First-principles data

CdCl3Li [C2/m] by PET-MAD-S 1.6+D3(BJ) (machine-learned potential) => average volume per atom 24 Å3/atom
CdMg2Se4Sn [Pmm2] by MACE-MPA-0 (machine-learned potential) => formation enthalpy -0.8 eV atom⁻¹
Pd2Te3 [R-3m] by r²SCAN-L => calculated electronic band gap 0.0 eV
MnSn2 [I4/mmm] by r2SCAN meta-GGA (remark: not the ground state) => average volume per atom 23 Å3/atom [measured: MnSn2 (I4/mcm): volume 20.13 Å³/atom (diffraction)]